Simulation summary

compound; space group; case; theory; result; experiment
Mn3Ge; Pm-3m, no. 221; -; DFT (PBE); "density of states N(E) averaged over approximately EF ± 0.2 eV 1.106 states/eV per atom; electron spin polarization in an energy window around EF 54.16 %; maximum local spin moment 1.778 μ_B"; ordered moment = 0.87 μB (powder, for Mn, saturation magnetisation per Mn)
Ta; -; (001) film, about 13 Å thick; LDA (VWN); density of states N(E) averaged over approximately EF ± 0.2 eV 0.985 states/eV per atom; -
PdPtSi2; Pmc2_1, no. 26; -; DFT (PBEsol); density of states N(E) averaged over approximately EF ± 0.2 eV 0.275 states/eV per atom; -
Li2LuMg; Fm-3m, no. 225; -; DFT (PBE); "density of states N(E) averaged over approximately EF ± 0.2 eV 1.133 states/eV per atom; average vF 3.069 10⁵ m/s"; -